{"formula": "zinc blende CuI", "experiment": "static permittivity 6.5 (experimental value quoted from Hanson et al.)", "xc": "HSE06+D3", "static εr": 6.2}
{"formula": "YAG (Y3Al5O12)", "sg": "Ia-3d, No. 230", "experiment": "volume 10.80 Å³/atom (293 K, diffraction)", "xc": "DFT-HSE06", "mean atomic volume [A^3/atom]": 10.8}
{"formula": "joegoldsteinite (MnCr2S4)", "experiment": "saturation moment per atom 0.171 μB (spinel, canted Yafet-Kittel spin structure)", "xc": "rev-vdW-DF2", "magnetic moment [Bohr magnetons per atom]": 0.14}
{"formula": "FeB-type YNi", "experiment": "volume 20.34 Å³/atom (diffraction)", "xc": "r2SCAN+rVV10", "mean atomic volume [A^3/atom]": 19.8}
{"formula": "monoclinic CuO", "sg": "C2/c", "xc": "vdW-DF3-opt2", "magnetic moment [Bohr magnetons per atom]": 0.00}
{"formula": "orthorhombic CrCl2", "sg": "Pnnm, No. 58", "experiment": "ordered moment 3.86 μB (distorted rutile, for Cr)", "xc": "rVV10", "μ_spin(Cr) [Bohr magnetons]": 3.29}
{"formula": "orthorhombic Ba3ThSe7", "sg": "Imm2, No. 44", "xc": "revPBE", "formation enthalpy [eV atom⁻¹]": -1.61}
{"formula": "monoclinic K2EuSiSe5", "sg": "P21/c, No. 14", "xc": "r2SCAN+D3", "formation enthalpy [eV atom⁻¹]": -1.30}
{"formula": "tetragonal Y2Fe14B", "sg": "P42/mnm, No. 136", "experiment": "volume 13.54 Å³/atom (diffraction)", "xc": "MS2", "mean atomic volume [A^3/atom]": 13.0}
{"formula": "bertrandite Be4Si2O7(OH)2", "xc": "DFT-r2SCAN", "elastic tensor component C33 [GPa]": 240, "elastic tensor component C44 [GPa]": 95.8, "elastic tensor component C66 [GPa]": 64.8}
{"formula": "2H-SnS2", "sg": "P-3m1, No. 164", "experiment": "smallest direct gap 2.88 eV (optical measurement)", "xc": "PBE0", "theoretical minimum direct energy gap [eV]": 3.50}
{"formula": "β-PbO2", "sg": "P42/mnm, No. 136", "experiment": "volume 13.88 Å³/atom (diffraction)", "xc": "B3LYP", "mean atomic volume [A^3/atom]": 14.4}